Computed values

CrTiZrN3 (Imm2, No. 44), +1% biaxial strain in the (001) plane | DFT (PBE) | a-axis lattice constant 3.105 Å | b-axis lattice constant 4.440 Å | unit-cell parameter c 9.090 Å | mass density 6.177 g/cm^3 | mean nearest-neighbor separation 2.120 Å | smallest first-neighbour distance of chromium 2.082 Å
beta-silicon nitride (P63/m, No. 176) | DFT (PBE) (remark: without LO-TO splitting) | maximum zone-center phonon frequency (no LO-TO splitting) 1027 cm⁻¹ [experimental value: highest zone-centre phonon = 1047 cm⁻¹ (Raman)]